Relaxed structures from a DFT study of interstitial Mn in Si3N4 (P63/m)

They can include metastable forms and reference structures, such as a clean host or a free molecule. Learned potentials proposed many of the starting structures, and made any amorphous part.

A periodic cell (MnN48Si36, charge +1, atomic moments summing to 3.8 μB), relaxed in r2SCAN with forces of up to 0.28 eV/Å left:
85
Lattice="3.8028 -6.5866 5.8122 -7.6055 0 5.8122 -3.8028 -6.5866 -5.8122" pbc="T T T"
N -2.779 -8.776 -2.177
N -6.206 -6.383 -2.177
N -2.422 -4.612 -2.175
N -1.021 -10.998 -0.714
Si -3.593 -9.26 -0.722
N -5.18 -8.561 -0.725
N -9.019 -6.798 -0.715
N -1.407 -6.796 -0.724
Si -6.221 -5.436 -0.724
Si -1.596 -5.073 -0.721
N -4.823 -4.41 -0.726
N -1.37 -1.965 -0.718
Si -0.204 -10.501 0.735
N -7.608 -8.79 0.738
N -2.775 -8.76 0.726
N 0.01 -8.785 0.739
Si -6.01 -8.113 0.729
Si -8.991 -7.751 0.736
Si -1.375 -7.738 0.731
N -6.197 -6.391 0.726
N -2.438 -4.616 0.727
Si -4.022 -3.913 0.73
N -3.804 -2.191 0.737
Si -2.213 -1.515 0.733
Si -2.395 -12.022 2.186
Si -5.344 -11.596 2.184
N -3.764 -10.967 2.184
N -1.005 -11.001 2.184
Si -3.575 -9.245 2.181
N -5.174 -8.569 2.182
N -9.026 -6.807 2.185
N -1.402 -6.787 2.183
Si -6.219 -5.454 2.181
Si 1.299 -5.425 2.183
Si -9.212 -5.092 2.188
Si -1.617 -5.066 2.182
N -7.616 -4.43 2.185
N -4.832 -4.412 2.182
N -0.032 -4.367 2.186
Si -7.366 -2.745 2.184
Si 0.198 -2.655 2.187
N -1.378 -1.956 2.183
N -6.217 -11.195 3.633
Si -0.206 -10.503 3.638
N -7.608 -8.79 3.63
N -2.774 -8.762 3.639
N 0.009 -8.785 3.627
Si -6.01 -8.114 3.633
Si -8.99 -7.747 3.639
Si -1.375 -7.74 3.633
N -6.197 -6.392 3.637
N 1.38 -6.375 3.636
N -2.439 -4.618 3.64
Si -4.022 -3.913 3.632
N -6.576 -2.209 3.637
N -3.803 -2.193 3.629
Si -2.211 -1.517 3.637
Si -7.812 -10.498 3.659
Si 1.588 -8.1 3.655
Si -5.185 -1.169 3.658
Si -5.386 -11.658 5.098
N -3.8 -10.983 5.088
Si -3.588 -9.27 5.084
N -5.171 -8.559 5.088
N -1.409 -6.793 5.089
Si -6.232 -5.433 5.082
Si 1.373 -5.425 5.098
Si -1.591 -5.068 5.084
N -7.611 -4.397 5.091
N -4.828 -4.412 5.087
N -0.005 -4.388 5.093
Si -7.398 -2.687 5.097
N -6.222 -11.199 6.546
N -2.767 -8.803 6.546
Si -6.015 -8.101 6.526
Si -1.385 -7.753 6.526
N -6.226 -6.377 6.545
N 1.397 -6.38 6.545
Si -4.01 -3.911 6.523
N -6.582 -2.193 6.547
N -2.417 -4.606 6.55
N -5.104 -8.462 7.997
N -1.52 -6.784 8
Mn -3.781 -6.529 8.017
N -4.783 -4.516 7.998

A periodic cell (MnN48Si36, charge -3, atomic moments summing to 3.5 μB), relaxed in r2SCAN with forces of up to 0.27 eV/Å left:
85
Lattice="3.8028 -6.5866 5.8122 -7.6055 0 5.8122 -3.8028 -6.5866 -5.8122" pbc="T T T"
N -2.8 -8.786 -2.153
Si -5.977 -7.944 -2.157
N -7.221 -6.617 -2.174
N -2.432 -4.572 -2.159
Mn -4.297 -6.221 -2.124
Si -6.24 -5.516 -0.986
N -1.001 -10.957 -0.692
Si -3.632 -9.272 -0.689
N -1.411 -6.764 -0.715
Si -1.589 -5.029 -0.701
N -4.782 -4.289 -0.707
N -1.356 -1.942 -0.709
N -5.242 -8.711 -0.644
N -9.221 -6.783 -0.63
N -2.785 -8.734 0.737
N 0.025 -8.722 0.711
Si -6.038 -8.093 0.735
Si -1.381 -7.724 0.736
N -6.219 -6.374 0.683
N -2.428 -4.608 0.746
Si -4.009 -3.863 0.746
Si -0.187 -10.442 0.752
N -7.647 -8.755 0.772
Si -9.041 -7.726 0.762
N -3.814 -2.141 0.753
Si -2.21 -1.491 0.764
Si -6.225 -5.434 2.123
N -1.435 -2.124 2.148
Si -5.397 -11.65 2.187
N -3.822 -10.955 2.164
N -0.985 -10.849 2.188
Si -3.6 -9.269 2.19
N -5.183 -8.525 2.204
N -9.056 -6.765 2.221
N -1.416 -6.779 2.179
Si 1.403 -5.411 2.219
Si -1.594 -5.053 2.199
Si -9.185 -5.025 2.192
N -7.595 -4.37 2.209
N -4.809 -4.443 2.176
N 0.006 -4.415 2.218
Si 0.166 -2.697 2.199
Si -7.339 -2.645 2.227
Si -2.432 -12.077 2.474
Si -0.218 -10.341 3.65
N -2.78 -8.745 3.644
N 0.036 -8.657 3.64
Si -6.015 -8.081 3.648
Si -1.4 -7.696 3.647
N -6.213 -6.36 3.631
N -2.439 -4.689 3.649
Si -4.012 -3.951 3.644
N -6.224 -11.167 3.654
Si -7.805 -10.484 3.657
N -7.615 -8.76 3.654
Si 1.641 -8.038 3.66
Si -9.014 -7.736 3.655
N 1.471 -6.328 3.685
N -3.767 -2.309 3.663
N -6.515 -2.16 3.658
Si -4.944 -1.028 3.653
Si -5.388 -11.652 5.112
N -3.816 -10.973 5.118
Si -3.586 -9.294 5.1
N -5.16 -8.517 5.1
N -1.433 -6.774 5.101
Si -6.233 -5.418 5.094
Si -1.592 -5.044 5.112
N -7.604 -4.367 5.11
N -4.819 -4.444 5.111
N 0.015 -4.405 5.111
Si -7.356 -2.635 5.083
Si 1.414 -5.415 5.186
N -2.782 -8.789 6.539
N -2.444 -4.584 6.548
Si -4.019 -3.886 6.547
N -6.21 -11.133 6.567
Si -5.984 -8.074 6.558
Si -1.423 -7.723 6.553
N -6.19 -6.354 6.568
N 1.447 -6.355 6.624
N -6.59 -2.216 6.588
N -1.62 -6.781 7.944
N -5.143 -8.516 8.016
N -4.812 -4.39 8.013

A periodic cell (MnN48Si36, charge -2, atomic moments summing to 3 μB), relaxed in r2SCAN with forces of up to 0.23 eV/Å left:
85
Lattice="3.8028 -6.5866 5.8122 -7.6055 0 5.8122 -3.8028 -6.5866 -5.8122" pbc="T T T"
N -2.833 -8.699 -2.164
Si -6.03 -7.993 -2.206
N -7.139 -6.59 -2.187
N -2.478 -4.616 -2.166
Mn -4.283 -6.444 -1.7
Si -6.255 -5.553 -0.872
N -1.009 -10.947 -0.723
Si -3.608 -9.257 -0.692
N -5.169 -8.529 -0.683
N -1.444 -6.758 -0.724
Si -1.599 -5.018 -0.71
N -4.82 -4.335 -0.689
N -1.37 -1.969 -0.728
N -9.187 -6.769 -0.641
Si -0.21 -10.417 0.725
N -2.779 -8.726 0.735
N 0.025 -8.707 0.691
Si -1.38 -7.712 0.734
N -6.26 -6.379 0.745
N -2.44 -4.604 0.744
N -3.823 -2.147 0.744
Si -2.214 -1.512 0.734
N -7.634 -8.763 0.751
Si -6.035 -8.087 0.755
Si -9.029 -7.723 0.75
Si -4.027 -3.866 0.754
N -1.064 -10.795 2.131
N -1.443 -2.108 2.143
Si -5.359 -11.635 2.183
N -3.763 -10.981 2.19
Si -3.572 -9.287 2.192
N -5.168 -8.544 2.2
N -9.044 -6.761 2.204
N -1.41 -6.772 2.182
Si -6.249 -5.42 2.167
Si 1.399 -5.412 2.218
Si -9.207 -5.026 2.188
Si -1.594 -5.046 2.196
N -7.618 -4.358 2.22
N -4.822 -4.44 2.189
N 0.008 -4.396 2.217
Si 0.167 -2.678 2.184
Si -7.352 -2.633 2.224
Si -2.314 -12.112 2.412
N -6.208 -11.158 3.644
Si -7.793 -10.486 3.64
Si -0.272 -10.431 3.625
N -7.608 -8.761 3.637
N -2.781 -8.742 3.649
N 0.012 -8.718 3.638
Si -6.003 -8.087 3.646
Si 1.608 -8.069 3.649
Si -8.987 -7.722 3.638
Si -1.389 -7.713 3.642
N -6.218 -6.363 3.649
N -2.432 -4.657 3.65
Si -4.018 -3.947 3.647
N -6.517 -2.144 3.65
Si -4.961 -1.006 3.646
N 1.44 -6.346 3.679
N -3.782 -2.292 3.66
Si -5.396 -11.638 5.113
N -3.803 -10.981 5.108
Si -3.583 -9.289 5.099
N -5.158 -8.526 5.098
N -1.42 -6.774 5.094
Si -6.234 -5.415 5.105
Si -1.586 -5.053 5.102
N -7.608 -4.364 5.101
N -4.813 -4.443 5.112
N 0.014 -4.386 5.106
Si -7.358 -2.631 5.071
Si 1.415 -5.415 5.167
N -2.785 -8.784 6.54
Si -1.425 -7.721 6.548
N -2.407 -4.551 6.542
Si -4.009 -3.894 6.545
N -6.232 -11.131 6.561
Si -5.985 -8.069 6.551
N -6.193 -6.35 6.569
N 1.484 -6.372 6.602
N -6.594 -2.197 6.574
N -1.595 -6.768 7.938
N -5.156 -8.516 8.009
N -4.807 -4.394 8.007
